Within DFT (PBEsol), LuYAl2O6 (#121) is found to have an enthalpy of formation of -3.4 eV atom⁻¹. Within r2SCAN meta-GGA, CaGeMoO6 (P312) (remark: doubtful: it includes the strain energy of another functional's geometry) is found to have an enthalpy of formation of -2.3 eV atom⁻¹. Within PET-MAD-S 1.6+D3(BJ) (machine-learned potential), TlAlPAs (#156) is found to have an enthalpy of formation of -0.2 eV atom⁻¹. HfFe2 (#227) was studied in RPBE (remark: doubtful: it includes the strain energy of another functional's geometry), where its enthalpy of formation equals -0.3 eV atom⁻¹. In experiments on ZnS (F-43m), the formation enthalpy is -206.1 kJ/mol. ZnS (#194) was studied in MACE-MPA-0+D3(BJ) (machine-learned potential), where its enthalpy of formation equals -0.6 eV atom⁻¹. TiCrCo4 (#216) was studied in MACE-MPA-0 (machine-learned potential), where its enthalpy of formation equals -0.1 eV atom⁻¹. CoNiCuIn (#216) was studied in r2SCAN meta-GGA (remark: doubtful: it includes the strain energy of another functional's geometry), where its enthalpy of formation equals 0.2 eV atom⁻¹. In experiments on SiC (phase not stated), the formation enthalpy is -65.3 kJ/mol (298 K, marked uncertain). 2H-SiC (P63mc) (started as wurtzite) was studied in PBE+D3(BJ), where its enthalpy of formation equals -0.3 eV atom⁻¹. Within DFT (PBE), Sn3Ge2Pb (#44) (remark: doubtful: it includes the strain energy of another functional's geometry) is found to have an enthalpy of formation of 0.1 eV atom⁻¹. Ti2Nb3N5 (#166) was studied in DFT (PBE), where its enthalpy of formation equals -1.3 eV atom⁻¹. Within DFT-LDA, ZrTiSiGe (#6) is found to have an enthalpy of formation of -0.8 eV atom⁻¹. Within optB88-vdW, W4SSe7 (P3m1) is found to have an enthalpy of formation of -0.6 eV atom⁻¹. Within DFT (PBEsol), Ca2ScNbO6 (#123) is found to have an enthalpy of formation of -3.1 eV atom⁻¹. Within DFT (PBE), NbSi2CGe2 (#44) is found to have an enthalpy of formation of 0.3 eV atom⁻¹. When HgO (montroydite, Pnma) is measured, the formation enthalpy is -21.71 kcal/mol (red form). Within MACE-MPA-0+D3(BJ) (machine-learned potential), HgO (#216) is found to have an enthalpy of formation of -0.3 eV atom⁻¹. SrSn3 (Pm-3m) was studied in PBE+D3(BJ), where its enthalpy of formation equals -0.4 eV atom⁻¹.